| Compound | Symmetry | Case | Functional | Remark | Result | lab value |
|---|---|---|---|---|---|---|
| LaBiO2Te | I4mm | - | DFT (r2SCAN) | - | ε∞ (r2SCAN) 9.16 | - |
| PtCdPb | Pnma | - | DFT (r2SCAN) | - | density 12.80 g cm⁻³; energy above the convex hull of competing phases 75 meV per atom; crystal binding energy relative to isolated atoms 3.42 eV/atom; density of states at the Fermi level 0.29 per eV per atom | - |
| GdInPd | P-62m | - | DFT (r2SCAN) | - | average binding energy of interstitial H 0.44 eV/atom; volume increase of the H-filled structure relative to the unfilled host 1.9 %; moles of H atoms taken up per mole of host formula units 0.67; energy above competing phases after full H insertion -2 meV per atom; average binding energy of inserted H 0.44 eV | - |
| anticotunnite sodium monosulfide | - | - | DFT (r2SCAN) | - | density 2.04 g cm⁻³; energy above the convex hull of competing phases 35 meV per atom; crystal binding energy relative to isolated atoms 2.94 eV/atom | Na2S (C1, Fm-3m): density 1.856 g/cm³; Na2S (Fm-3m): cohesive energy 2.94 eV per atom (heats of formation) |
| Cr2O6Sb | P4_2/mnm | - | PBE+U | - | site magnetic moment (max.) 2.22 μ_B; saturation magnetic polarisation Js 0.60 T; abs((N_↑ − N_↓)/(N_↑ + N_↓)) at EF 100 %; magnetic energy difference ΔE = E_other − EFM (lowest-energy other order) 35 meV per magnetic atom | - |
| CrO4Pd | Cmcm | - | r2SCAN+rVV10 | - | volume 13 Å³ per atom | - |
| Lu10O23Se4 | P1 | - | hybrid DFT (HSE06) | - | volume 14 Å³ per atom | - |
| Na4Ag3F8 | Cmmm | - | DFT (r2SCAN) | - | density 4.51 g cm⁻³; crystal binding energy relative to isolated atoms 3.45 eV/atom; density of states at the Fermi level 0.174 per eV per atom | - |
| Ni2TeO6 | P-31m | - | r2SCAN+rVV10 | - | density 6.56 g cm⁻³; energy above the convex hull of competing phases 87 meV per atom; crystal binding energy relative to isolated atoms 4.30 eV/atom; density of states at the Fermi level 0.28 per eV per atom | - |
| dititanium monoxide (Ti2O) | R3 | - | DFT (r2SCAN) | - | formation energy from the elements -2.0 eV/atom | - |
| Mn2PN3 | Cmc21 | - | DFT (r2SCAN) | - | formation energy from the elements -0.7 eV/atom | - |
| B6GdMgOs | P2/m | - | DFT (r2SCAN) | - | density 7.88 g cm⁻³; crystal binding energy relative to isolated atoms 6.07 eV/atom; density of states at the Fermi level 0.17 per eV per atom | - |
| Al8Cu3Re8 | I4/mmm | no spin | DFT (r2SCAN) | - | formation energy from the elements -0.3 eV/atom | - |
| C3Sc4 | I-43d | - | r2SCAN+rVV10 | - | calculated band-gap energy 0.5 eV | - |
| AgAsPtS2 | Cmc2_1 | - | r2SCAN+rVV10 | - | volume 19 Å³ per atom | - |
| CoCsI3 | Pm-3m | - | r2SCAN+U | - | calculated band-gap energy 1.2 eV | - |
| calcite-type aluminium orthoborate | - | - | hybrid DFT (HSE06) | - | volume 8 Å³ per atom | volume 7.91 Å³/atom (diffraction) |
| Br6HfRb2 | P-3m1 | - | hybrid DFT (HSE06) | - | calculated band-gap energy 4.3 eV | - |
| DyLi5S4 | R-3m | compare: mixture | DFT (PBEsol) | 4f levels left out | DFT energy gap at the PBEsol level 2.69 eV | - |
| NaMn3Te4 | R-3m | - | DFT (r2SCAN) | - | density 5.60 g cm⁻³; crystal binding energy relative to isolated atoms 3.12 eV/atom; density of states at the Fermi level 0.361 per eV per atom | - |
| Be2Ir | Cmcm | - | the RPA on formation and cohesion (on PBEsol's orbitals) | - | formation energy from exact exchange plus RPA correlation (EXX+RPA) -0.60 eV/atom | - |
| Ca2CdS3 | Immm | - | r2SCAN+rVV10 | - | volume 22 Å³ per atom | - |
| K2MoO4 | C2/m | - | DFT (r2SCAN) | - | calculated minimum direct energy gap 4.94 eV | - |
| As3Cd3CsK2 | P6_3/mcm | - | r2SCAN+rVV10 | - | formation energy from the elements -0.5 eV/atom | - |